formula	symmetry	case	experiment	method	remark	result
LaCmBr3Cl3	P-6	1 + 1 superlattice	-	HSE06	-	net magnetic moment 0.88 μB per atom
ZrScAl	P3m1	4/4 SL	-	LDA	-	formation energy -0.37 eV per atom
SnSb	Pmma	3/3 SL	SnSb (Fm-3m): volume = 28.79 Å³/atom (diffraction)	LDA	-	volume 27.1 Å³ per atom
BaSrAu2P2	Pmm2	2 + 2 superlattice	-	PBEsol	-	density of states within about 0.4 eV of the Fermi level 0.259 states/eV per atom
Ta3W3Au2	R32	1/1 SL	-	PET-OMAD-S (machine-learned potential)	-	shear modulus (Hill average) 62.14 GPa; Young's modulus (Hill average) 171.1 GPa; highest zone-centre vibration of the computed cell 217.9 cm⁻¹; Poisson's ratio (Hill average) 0.376; longitudinal speed of sound in a polycrystal 4.100 km/s; transverse speed of sound in a polycrystal 1.825 km/s
FrKAu2Te2	P-3m1	-	-	r2SCAN	-	formation energy -0.76 eV per atom
Y3HfO	Pm-3m	-	-	PBEsol	-	formation energy -1.12 eV per atom
Ca6S5	C2/m	-	-	PBEsol	-	volume 24.2 Å³ per atom
Er2BiSe	R-3m	-	-	HSE06	-	calculated band gap 0.00 eV
Ti6NbMoCu4	Pmmm	2/2 SL	-	PBEsol	-	density of states within about 0.4 eV of the Fermi level 1.167 states/eV per atom; spin polarisation near the Fermi level 2.54 %; largest spin moment on one atom 0.575 μB
MgTaPtAu	P4/mmm	2 + 2 superlattice	-	WC	doubtful: it includes the strain energy of another functional's geometry	formation energy -0.52 eV per atom
K2Ga2O2TeS	Pmm2	3/3 SL	-	SevenNet-0 (machine-learned potential)	-	volume 23.6 Å³ per atom